First-principles data

formula; symmetry; case; measured; method; remark; result
Ag2AlBC2; P-6m2; on the lattice of Na2AlBC2; -; rev-vdW-DF2; -; calculated VBM–CBM gap 0.00 eV
MnP-type NiSi; Pnma; +1.5% shear strain between [010] and [100]; -; GGA-PBEsol; -; "DOS near E_F (about ±0.2 eV) 0.264 states/eV per atom; E_strained − E_unstrained 1.174 meV per atom; shear component of the stress tensor 2.117 GPa"
Pd3Nb2S8; Pbam; on the lattice of Pd3Nb2Se8; -; PBE0@PBE; -; calculated smallest direct gap 2.536 eV
orthorhombic BeCd2PbSe4; Pmm2; on the lattice of BeCd2HgSe4; -; GGA-PBEsol; -; "average distance from each atom to its closest neighbor 2.417 Å; avg. NN distance at the Pb site (4 neighbors) 2.842 Å"
fluorite-type cobalt disilicide; Fm-3m; at 10 GPa; -; GFN1-xTB (tight binding); -; lowest ω_opt(Γ) (< 0 if imaginary) 359.3 cm^-1
hexagonal YFe2Al3; P6/mmm; -; -; GGA-PBE; -; mean atomic volume 16.3 Å³ per atom
monoclinic hafnium(IV) silicate; C2/m; -; HfSiO4 (I41/amd): volume = 10.73 Å³/atom (diffraction); SevenNet-0 (machine-learned potential); -; mean atomic volume 12.3 Å³ per atom
Al2NCl; P3m1; -; -; optB88-vdW; doubtful; DOS near E_F (about ±0.4 eV) 0.105 states/eV per atom
AlB5N6; R32; -2% biaxial strain in the (0001) plane; -; revPBE+D3(BJ); -; electron effective mass 1.00 m₀
tetragonal Cu3Cl2Br; I4/mmm; -; -; GGA-PBEsol; -; "crystallographic density D_x 5.734 g cm⁻³; average distance from each atom to its closest neighbor 2.449 Å; unit-cell edge length a 3.623 Å; cell length c 15.07 Å; avg. NN distance at the Cu site (6 neighbors) 2.545 Å"
tetragonal HfSnN2F2; P-4m2; -; -; rVV10; -; calculated VBM–CBM gap 1.37 eV
tetragonal RhCo3Ni4Al8; P4/mmm; -; -; DFT-LDA; -; "unit-cell edge length a 2.831 Å; cell length c 22.77 Å; crystallographic density D_x 6.646 g cm⁻³; average distance from each atom to its closest neighbor 2.446 Å; shortest Rh nearest-neighbour distance 2.538 Å; maximum distance from Rh to its first-shell neighbors 2.983 Å"
GST-124; -; 2D sheet; -; GGA-PBE; -; calculated smallest direct gap 0.930 eV
orthorhombic Pt5Ga3; Cmmm; at 10 GPa; Pt5Ga3 (Cmmm): a = 7.44, b = 8.031, c = 3.948 Å (diffraction, on the paper's own axes); GGA-PBE; -; "unit-cell edge length a 7.426 Å; b lattice parameter 7.962 Å; cell length c 3.940 Å; crystallographic density D_x 16.89 g cm⁻³; average distance from each atom to its closest neighbor 2.602 Å; shortest Pt nearest-neighbour distance 2.510 Å"
monoclinic PtPdNi2Ge4; Pm; +2% biaxial strain in the (001) plane; -; SevenNet-l3i5 (machine-learned potential); -; mean atomic volume 15.3 Å³ per atom
Ba2CuTeO6; I4/mmm; +1% biaxial strain in the (110) plane; -; MACE-MPA-0 (machine-learned potential); doubtful: it relaxed to a cell whose proportions differ from the given one's by over 8%; "E_strained − E_unstrained 1.143 meV per atom; direction-averaged in-plane stress σ_ip (positive for tension) 1.246 GPa"
rhombohedral Na2TaNbO6; R3; at 4 GPa; -; WC; -; electron effective mass 0.58 m₀
trigonal GaB2P3; P3m1; -; -; r2SCAN meta-GGA; -; mean atomic volume 14.3 Å³ per atom
trigonal Hf3Zr2Se10; P-3m1; -; -; PBE+D3(BJ); -; heat of formation -1.33 eV per atom
rock salt lead monotelluride; Fm-3m; -; shear modulus = 23.1 GPa, Young's modulus = 56 GPa (cubic, 293 K, polycrystal average from single-crystal data), C11 = 105.3 GPa (single crystal, 300 K), C12 = 7.64 GPa (altaite, 298 K), C44 = 13 GPa (302 K, ultrasonic pulse-echo); GGA-PBEsol; -; "polycrystalline shear modulus in the Voigt-Reuss-Hill approximation 27.55 GPa; Young's modulus (Voigt–Reuss–Hill average) 68.67 GPa; elastic constant C11 126.7 GPa; elastic constant C12 4.37 GPa; elastic constant C44 15.08 GPa"
trigonal Sn3Ge2C; P3m1; -; -; PBEsol+SOC; -; DOS near E_F (about ±0.2 eV) 0.297 states/eV per atom
orthorhombic dipotassium fluorophosphate; Pnma; -1.2% uniaxial strain along [100]; -; r2SCAN meta-GGA; -; "maximum distance from P to its first-shell neighbors 1.647 Å; strain averaged over the two transverse directions 0.253 %"
beta-elemental tin; I41/amd; +1% biaxial strain in the (001) plane; -; PBE+D3; -; "DOS near E_F (about ±0.2 eV) 0.474 states/eV per atom; ⟨v_F⟩ 12.80 10⁵ m/s"
zinc blende aluminium arsenide; -; +3% uniaxial strain along [001]; unstrained AlAs (F-43m): volume = 22.67 Å³/atom (diffraction); GFN1-xTB (tight binding); -; mean atomic volume 21.9 Å³ per atom
monoclinic ZrMnAu; C2/m; -1% biaxial strain in the (010) plane; -; GGA-PBEsol; -; net magnetic moment μ 0.97 μ_B/atom
Sc3AlO6; Cm; on the lattice of Ga3AlO6; -; GGA-PBE; doubtful; directional harmonic mean hole mass ⟨1/m_h*⟩⁻¹ 2.362 m₀
rhombohedral AgLi6BiO6; R-3m; -; -; GGA-PBE; -; mean atomic volume 10.8 Å³ per atom
rhombohedral MgCdSn2O6; R3; +3% biaxial strain in the (0001) plane; -; PBE+D3; -; calculated VBM–CBM gap 1.16 eV
CrIr3Si4; R3; -; -; PET-OMat-S (machine-learned potential); -; "polycrystalline shear modulus in the Voigt-Reuss-Hill approximation 47.27 GPa; Young's modulus (Voigt–Reuss–Hill average) 126.8 GPa; elastic constant C11 239.8 GPa; elastic constant C12 98.35 GPa; elastic constant C13 66.04 GPa; elastic constant C33 253.0 GPa"
zinc blende gallium mononitride; F-43m; +3% biaxial strain in the (001) plane; unstrained GaN (sphalerite, F-43m): band gap = 3.27 eV; optB88-vdW; -; calculated VBM–CBM gap 1.20 eV
rock salt scandium(III) nitride; Fm-3m; -; -; rev-vdW-DF2; -; "polycrystalline shear modulus in the Voigt-Reuss-Hill approximation 161.3 GPa; Young's modulus (Voigt–Reuss–Hill average) 383.5 GPa; elastic constant C11 406.3 GPa; elastic constant C12 104.9 GPa; elastic constant C44 168.8 GPa; Poisson's ratio from the Hill-averaged bulk and shear moduli 0.189"
2H-copper scandium oxide; -; -; -; GGA-PBEsol; doubtful; "elastic constant C11 218.1 GPa; elastic constant C12 72.45 GPa; elastic constant C13 109.1 GPa; Poisson's ratio from the Hill-averaged bulk and shear moduli 0.359; longitudinal sound speed in the polycrystalline material 6.744 km/s"